## Rb2AuAgSe2 (space group C2/m)
DD-r²SCANH results
calculated smallest direct gap: 3.337 eV

## monoclinic BaCd2Pb3S6 (space group C2/m, #12)
HSE06 results
calculated smallest direct gap: 1.776 eV

## monoclinic VW (space group P21/m, #11)
r²SCAN results
density: 13.37 g/cm³
mean distance to the nearest neighbour: 2.593 Å
lattice constant a: 2.716 Å
lattice constant b: 4.338 Å
lattice constant c: 5.036 Å
β of the conventional cell: 100.7 °

## rhombohedral As2B4InP3 (space group R3m, #160), pressure: 6 GPa
r²SCAN results
lowest optical phonon at the zone centre (negative if imaginary): 24.63 cm⁻¹

## trigonal La2LuO3 (space group P-3m1, #164)
PBEsol results
energy of formation: -2.97 eV/atom

## NaAlSbH (space group P63mc)
r²SCAN+D3(BJ) results
mean electron mass: 0.28 m_e

## tetragonal Au3Ta2 (space group P4/nmm, #129)
BEEF-vdW results
calculated band gap: 0.00 eV

## monoclinic BiSbTe5 (space group Cm, #8), uniaxial strain ε = -1% along [010]
optB88-vdW results
calculated band gap: 0.41 eV

## monoclinic Lu2Ge2O7 (lutetium pyrogermanate) (space group C2/m, #12)
HSE06 results
volume: 13.7 Å³/atom
lab value: Lu2Ge2O7 (P41212): volume = 12.43 Å³/atom (diffraction)

## tetragonal Cl2K (space group I4/mmm, #139)
RS-DDH+SOC results
calculated band gap: 5.06 eV

## ZrCu3NiGa (space group R3m)
PBEsol results
density of states within about 0.4 eV of the Fermi level: 0.366 states/eV per atom
shear modulus (Hill average): 58.74 GPa
Young's modulus (Hill average): 157.2 GPa
highest zone-centre vibration of the computed cell: 364.1 cm⁻¹
Poisson's ratio (Hill average): 0.338
longitudinal speed of sound in a polycrystal: 5.291 km/s

## rhombohedral CSiTa2 (space group R-3m, #166)
PET-MAD-S 1.6 (machine-learned potential) results
lowest optical phonon at the zone centre (negative if imaginary): 125.0 cm⁻¹

## hexagonal C2InSc4Si (space group P-6m2, #187)
r²SCAN+SOC results
calculated band gap: 0.00 eV

## Ru6ZnSi (space group P4/mmm), on the lattice of Fe6ZnSi
HSE06 results
remark: without LO-TO splitting
top optical phonon: 327 cm-1

## tetragonal In2LiSbTe2 (space group I-4m2, #119)
PET-OMAD-S (machine-learned potential) results
remark: without LO-TO splitting
top optical phonon: 334 cm-1

## Be2PAt (space group I-42d)
PET-MAD-S 1.6+D3(BJ) (machine-learned potential) results
lowest optical phonon at the zone centre (negative if imaginary): 80.10 cm⁻¹